Computed values

PET-MAD-S 1.6 (machine-learned potential) run on perovskite lanthanum indate, +2% biaxial strain in the (001) plane finished: volume = 14.3 Å3/atom [experiment: unstrained LaInO3 (Pnma): volume 13.97 Å³/atom (295 K, diffraction)]
optB88-vdW run on SnSi₇ (No. 215) finished: volume = 22.1 Å3/atom
DFT (LDA) run on Br₂Cl₃F₃ (No. 8), +2.25% biaxial strain in the (001) plane (remark: doubtful: it relaxed to a cell whose proportions differ from the given one's by over 8%) finished: volume = 20.2 Å3/atom
PBE+U run on RbCoNb2O7 (P2/c) finished: volume = 14.6 Å3/atom
DFT (r2SCAN) run on Ti₇NiSi₈ (No. 6), +2.4% biaxial strain in the (001) plane finished: volume = 14.8 Å3/atom
DFT (PBEsol) run on Co2PtPdSi2 (P-4m2), +3% uniaxial strain along [001] finished: volume = 13.7 Å3/atom
DFT (r2SCAN) run on Sn4S3Se (C2/m) finished: volume = 25.2 Å3/atom
PET-OMat-S (machine-learned potential) run on MnP-type nickel monosilicide finished: volume = 12.1 Å3/atom [experiment: volume 12.15 Å³/atom (diffraction)]
MACE-MPA-0 (machine-learned potential) run on 2H-SiGe, -3.6% uniaxial strain along [0001] finished: volume = 21.4 Å3/atom
r²SCAN+rVV10 run on Mo2SSe3 (P-3m1), P-3m1 order with 20% unlike pairs finished: volume = 20.0 Å3/atom
PET-OMat-S+D3(BJ) (machine-learned potential) run on AlB₃As₄ (No. 44) finished: volume = 19.9 Å3/atom
DFT (PBE) run on Hg₂SSe (No. 115), +1% biaxial strain in the (001) plane finished: volume = 29.0 Å3/atom
DFT (PBE) run on tellurium (No. 221), -1.5% biaxial strain in the (110) plane finished: volume = 32.3 Å3/atom [experiment: unstrained Te (P3121): volume 33.94 Å³/atom (diffraction)]
DFT (PBE) run on LaScF6 (P-3m1) finished: volume = 15.2 Å3/atom
rev-vdW-DF2 run on WTaSe₂Te₂ (No. 187), +1.6% uniaxial strain along [1-100] finished: volume = 24.0 Å3/atom
DFT (PBE) run on SrTaTe₃ (No. 194) finished: volume = 32.1 Å3/atom
Stillinger-Weber (force field) run on CdZnSeTe (No. 156), -1.5% biaxial strain in the (10-10) plane finished: volume = 27.6 Å3/atom
PBE+D3(BJ) run on In₄Ga₄SSe₇ (No. 156), -1.5% biaxial strain in the (0001) plane finished: volume = 25.9 Å3/atom
DFT (PBEsol) run on HfVO4 (I-4m2), started as Imm2 finished: volume = 12.2 Å3/atom
DFT (PBE) run on Co10BGe6 (P-31m) finished: volume = 11.7 Å3/atom
PET-MAD-S 1.6+D3(BJ) (machine-learned potential) run on Cd₄HgS₅ (No. 44), +3% biaxial strain in the (001) plane finished: volume = 25.3 Å3/atom
DFT (PBEsol) run on vacancy-ordered double perovskite rubidium hexachlorozirconate (No. 225) finished: volume = 28.6 Å3/atom [experiment: volume 29.29 Å³/atom (diffraction)]
DFT (PBEsol) run on VTaTiC₃ (No. 156) finished: volume = 9.9 Å3/atom
DFT (r2SCAN) run on thallous carbonate (No. 12), +3% biaxial strain in the (010) plane finished: volume = 18.0 Å3/atom